CoV2O6·2H2O (Pnma): theory against experiment

Volume: calculated: r²SCAN+U 11.75 Å³/atom | experiment: 11.75 Å³/atom (293 K, diffraction)